Calculations on TiSiO₄ [P2] with SevenNet-l3i5 (machine-learned potential) (remark: without LO-TO splitting) yield a top optical phonon of 1104 cm⁻¹.
With DFT (PBE), we obtain for ScInGaN₃ [C2/c] a lattice constant a of 5.454 Å, a lattice constant b of 9.690 Å, a lattice constant c of 5.492 Å, a density of 6.529 g/cm³, a mean distance to the nearest neighbour of 2.185 Å and a β of the conventional cell of 107.9 °.
Calculations on an atomically thin sheet of GeBiSbTe₄ with GLLB-SC yield a calculated smallest direct gap of 0.918 eV.
Calculations on GaAl₃As₃Sb [Ima2] with SevenNet-0 (machine-learned potential) yield a volume of 25.0 Å³ per atom.
With PET-OMat-S (machine-learned potential), we obtain for RuCoNi₂ [R-3m] (remark: without LO-TO splitting) a top optical phonon of 266 cm⁻¹.
With MACE-MPA-0 (machine-learned potential), we obtain for SiSn [P3m1] (ε_biax = +1% in the (11-20) plane) a volume of 27.6 Å³ per atom.
With PBE0@PBE, we obtain for YInAlN3 [I4mm] (at 7.5 GPa) a calculated band gap of 2.87 eV.
With DFT (PBE), we obtain for GaTaO₄ [Cmc2₁] (ε_biax = -1% in the (010) plane) a longest distance from Ga to its first shell of neighbours of 2.085 Å and a strain normal to the (010) plane of 0.965 %.
Calculations on CrFeHfSn₂ [P2₁/c] with DFT (PBE) yield a largest spin moment on one atom of 2.640 μB.
Calculations on Ge₇Si [P3m1] (ε_biax = +3% in the (0001) plane) with DFT (PBEsol) (remark: without LO-TO splitting) yield a top optical phonon of 382 cm⁻¹.
Calculations on an atomically thin sheet of GeS (using the SnS cell parameters) with HSE06@PBE yield an electron affinity of 3.40 eV.
With SevenNet-0 (machine-learned potential), we obtain for CaTi₂Sn₂ [P4/nmm] an elastic constant C11 of 38.37 GPa, an elastic constant C12 of 65.06 GPa, an elastic constant C13 of 56.46 GPa, an elastic constant C33 of 96.76 GPa and an elastic constant C44 of 14.50 GPa.
With GW (G0W0@PBE), we obtain for InSbSe2Te [R3m] (+2% biaxial strain in the (0001) plane, other dimensions held) a calculated band gap of 0.45 eV.
Calculations on Ta4InAlC2 [P-6m2] with DFT (PBE) yield an energy of formation of -0.49 eV per atom.
Calculations on MnFePt₂ [P2/m] (using the MnFeCo₂ cell parameters) with DFT (PBE) yield a spin polarisation near the Fermi level of -8.02 % and a largest spin moment on one atom of 2.453 μB.
Calculations on ScInN₂ [R-3m] (pressure: 4 GPa) with DFT (PBEsol) yield a lowest optical phonon at the zone centre (negative if imaginary) of 141.7 cm⁻¹.
With DFT (PBE), we obtain for CdHgBeTe₃ [P3m1] a hole mass (harmonic mean over directions) of 0.129 m_e.
Calculations on Pb₃Zr₂O₇ [I4/mmm] with DFT (PBE) (remark: without LO-TO splitting) yield a top optical phonon of 668 cm⁻¹.
With DFT (PBEsol), we obtain for AlInN₂ [P4/mmm] a calculated smallest direct gap of 2.411 eV. In experiments on Al0.5In0.5N (alloy, wurtzite, P63mc), the optical gap is 2.56 eV (film, sputtered on sapphire, degenerate n-type 10^20-10^21 cm-3, Burstein-Moss shifted).
With MACE-MPA-0 (machine-learned potential), we obtain for Ga₄AlN₅ [I-4] an energy of formation of -0.71 eV per atom.
With DFT (r2SCAN), we obtain for Pd₄Al₃Sn [R3] an energy of formation of -0.77 eV per atom.
With HSE06@PBE, we obtain for an atomically thin sheet of WTe₂ an ionization potential of 4.78 eV.
With DFT (PBE), we obtain for La₄Rh₃ [I-43d] (ε_biax = +1% in the (110) plane) a volume of 26.5 Å³ per atom. Experimentally, unstrained La4Rh3 (I-43d) has a volume of 25.70 Å³/atom (diffraction).
Calculations on CoAgAl2 [P4/mmm] (-3% biaxial strain in the (001) plane) with DFT (PBEsol) yield a calculated band gap of 0.00 eV.
With DFT (r2SCAN), we obtain for rock-salt RbCl [Fm-3m] a melting point of 911.0 K. As measured, it has a melting point of 715 °C.
Calculations on Co₂Mn [I4/mcm] with PET-OMat-S (machine-learned potential) yield an elastic constant C11 of 187.2 GPa, an elastic constant C12 of 192.5 GPa, an elastic constant C13 of 154.8 GPa, an elastic constant C33 of 312.4 GPa and an elastic constant C44 of 66.91 GPa.
With DFT (PBE), we obtain for WTi₃Si₄ [Pm] (pressure: 2.5 GPa) a volume of 14.4 Å³ per atom.
With DFT (PBE), we obtain for W₂TiVO₈ [Immm] (remark: not the ground state) a lattice constant a of 5.761 Å, a lattice constant b of 6.646 Å, a lattice constant c of 6.859 Å, a density of 7.517 g/cm³, a mean distance to the nearest neighbour of 1.965 Å and a shortest distance from V to its first shell of neighbours of 1.926 Å.
Calculations on Hg2AgF3 [P-3m1] with SevenNet-0 (machine-learned potential) yield an elastic constant C11 of 41.42 GPa, an elastic constant C12 of 44.02 GPa, an elastic constant C13 of 58.96 GPa, an elastic constant C33 of 144.9 GPa and an elastic constant C44 of 4.46 GPa.
With DFT (PBE), we obtain for Y4Cr3B6 [R-3m] an energy of formation of -0.36 eV per atom.
With DFT (PBE), we obtain for Sr₂ZrHfO₆ [P4/mmm] a volume of 14.4 Å³ per atom.
Calculations on ScCd₃Ag₄ [Im-3m] with DFT (PBE) yield a density of 8.578 g/cm³, a mean distance to the nearest neighbour of 2.946 Å, a lattice constant a of 6.804 Å and a mean distance from the Cd site to its 8 nearest neighbours of 2.946 Å.